Calculated properties

Formula & Symmetry & Functional & Remark & Volume [Å³ per atom] & lab value \\
\hline
Sr2Sc2Ag2Te3Se3 & Amm2 & AM05 & - & 25.9 & - \\
IrMnLiO$_6$ & P312 & GGA-PBEsol & doubtful & 10.6 & - \\
AuCsTeSe$_2$ & C2/c & GGA-PBEsol & - & 31.8 & - \\
SnNi$_6$Te$_2$ & I4mm & r²SCAN & - & 15.1 & - \\
LaOAt & P4/nmm & PET-MAD-S 1.6+D3(BJ) (machine-learned potential) & - & 27.1 & - \\
BiPu$_4$Sb$_3$ & Pm$\bar{3}$m & BEEF-vdW & - & 32.5 & - \\
AlAuTa$_2$ & I4/mmm & PET-MAD-S 1.6 (machine-learned potential) & - & 16.6 & - \\
LiK$_2$P & Cmcm & r²SCAN & - & 27.4 & - \\
ZrHfSrBaO$_6$ & F$\bar{4}$3m & LDA & - & 13.9 & - \\
Al$_3$NiCo$_4$ & Cmmm & EAM (force field) & - & 11.2 & - \\
AuCu3-type Pd$_3$Y & - & r2SCAN+SOC & - & 17.2 & volume 16.89 Å³/atom (diffraction) \\
Sn$_2$InPd$_8$ & Immm & GGA-PBEsol & - & 16.5 & - \\
Zr$_2$Hf$_4$C$_3$O$_2$ & C2 & GGA-PBEsol & - & 13.1 & - \\
aluminium monoselenide & R$\bar{3}$m & r2SCAN+D3(BJ) & - & 25.0 & - \\
MoWP2O8F2 & #2 & GGA-PBEsol & doubtful: the cells may be in different spin or electronic states, so their differences needn't come from the stated change & 13.4 & - \\
InCs$_2$Br$_5$ & I4mm & PBE0 & - & 43.4 & - \\